DFT results

With DFT-r2SCAN, we obtain for TiSiC2 (P3m1) a density ρ of 3.546 g/cm3, an average nearest-neighbour interatomic distance of 1.938 angstrom, an a-axis length of 3.184 angstrom, a lattice constant c of 21.34 angstrom and a mean bond length between the Ti site and its 4 nearest neighbours of 2.015 angstrom.
Calculations on MgGeN2 (P3m1) (keeping the MgSiN2 lattice) with SevenNet-l3i5 (machine-learned potential) yield a stiffness matrix element C44 of 39.91 GPa, a VRH Poisson's ratio of 0.361, a longitudinal wave velocity of the polycrystalline aggregate of 7.633 km s⁻¹, a polycrystalline transverse sound velocity of 3.555 km s⁻¹ and an elastic Debye temperature θ_D of 532.5 K.
With PET-OMat-S (machine-learned potential), we obtain for Zr3Ta3Pb4 (Amm2) a formation enthalpy of 0.32 eV/atom.
Calculations on InGaO3 (R32) with revPBE yield an effective mass of electrons of 0.15 m_e.
Calculations on CdHgZn6S8 (P3m1) (+2.25% shear, axes [11-20] and [1-100]) with DFT-PBEsol yield a direction-averaged hole mass m_h (harmonic mean) of 0.476 m_e, a strain energy E_s of 0.876 meV/atom and a shearing stress of 0.604 GPa.
With DFT-PBEsol, we obtain for In2GaAlO6 (P-6m2) (+1% biaxial strain in the (0001) plane) an atomic volume of 11.6 Å³/atom.
With DFT-PBE, we obtain for RuCoPtRh (P4mm) a calculated electronic band gap of 0.00 eV.
Calculations on WO3 (Pm-3m) (+2.4% uniaxial strain along [111], other dimensions held) with DFT-PBE yield a strain energy E_s of 7.810 meV/atom and a uniaxial stress (+ tensile, − compressive) of 7.539 GPa.
With DFT-PBE, we obtain for rhombohedral KAsF6 (-3% strain applied along the [11-20] axis) a lowest q = 0 optical phonon frequency ν_opt (minus sign if imaginary) of 26.47 cm⁻¹, a mean clamped-ion dielectric constant of 1.950 and a n_∞ (orientational average) of 1.397.
With DFT-r2SCAN, we obtain for B2NP (R3m) an effective mass of electrons of 0.40 m_e.
In experiments on Si0.5Ge0.5 (diamond-type random alloy, Fd-3m), the highest zone-centre phonon is 490 cm⁻¹ (film, 300 K, Raman scattering). With MACE-MPA-0 (machine-learned potential), we obtain for SiGe (P21/m) (ε_biax = -1% in the (001) plane) (remark: without LO-TO splitting) a top zone-centre optical mode of 419 cm⁻¹.
Calculations on FeTi2S2Se2 (C2/m) with SevenNet-0 (machine-learned potential) yield a formation enthalpy of -1.04 eV/atom.